First-principles data

* Au2CuIn (space group P4/mmm, tetragonal): PBEsol density of electronic states g(E) within roughly 0.2 eV on either side of the Fermi level 0.291 states/eV per atom, average v_F 11.63 10⁵ m/s
* Ta7Ni (space group Im-3m, cubic), +0.75% (110) biaxial strain: PBEsol density of electronic states g(E) within roughly 0.2 eV on either side of the Fermi level 0.997 states/eV per atom, strain energy 1.559 meV/atom, average in-plane stress (tensile positive) 1.890 GPa
* RbMgCuTe2 (space group I-4m2, tetragonal): HSE06 (remark: doubtful) direction-averaged hole mass m_h (harmonic mean) 0.565 mₑ
* ordered Cs0.5Na0.5CdSb (space group P-3m1, trigonal), under uniaxial strain of +3% in the [1-100] direction: OFR2 calculated energy band gap 0.0 eV
* ordered CdS0.4Se0.4Te0.2 (space group P1, triclinic): HSEsol (remark: doubtful: it includes the strain energy of another functional's geometry) ΔE relative to the C2/m configuration -3.472 meV/atom
* C4H6AuF6N2P (space group Pa-3, cubic), under uniaxial strain of +2% in the [110] direction: HSE06+D3(BJ) (remark: doubtful: the cells may differ in a second way, such as a distortion that only some of them made, so their differences needn't come from the stated change) calculated min. direct gap 5.937 eV
* Mg6FeCoC8 (space group P-1, triclinic): PET-OMat-S (machine-learned potential) formation energy 0.2 eV/atom
* FeWS2Se2 (space group C2/m, monoclinic): r2SCAN (remark: doubtful: it includes the strain energy of another functional's geometry) formation energy -0.4 eV/atom
* AgCd2GaO4 (space group C2, monoclinic): PBEsol mean atomic volume 15 Å^3/atom
* MnPdPtO6 (space group P-31c, trigonal), moments aligned ferromagnetically: HSE06 net spin moment 0.3 μB per atom
* β′-molybdenum trioxide (space group P2_1/c, monoclinic): PET-MAD-S 1.6 (machine-learned potential) mean atomic volume 13 Å^3/atom [measured: volume = 13.18 Å³/atom (diffraction)]
* MnFeCu2Te4 (space group P-42m, tetragonal): r2SCAN formation energy -0.2 eV/atom
* CuHg2AlSe4 (space group I-42m, tetragonal): PET-OMat-S (machine-learned potential) mean atomic volume 26 Å^3/atom
* Y6ScGaN8 (space group P2/m): evGW@r2SCAN calculated energy band gap 1.0 eV
* Sr3Au2Sn3Pb (space group P1, triclinic), ordering with P1 symmetry, 50% of pairs unlike: HSEsol (remark: doubtful: it includes the strain energy of another functional's geometry) ΔE relative to the Cm ordered structure (33% unlike pairs) -5.975 meV/atom
* C2H6O6 (space group P2_1/c, monoclinic): HSE06+D3 wavenumber of the lowest-lying optical phonon at the Brillouin zone centre (negative if imaginary) 65.19 cm⁻¹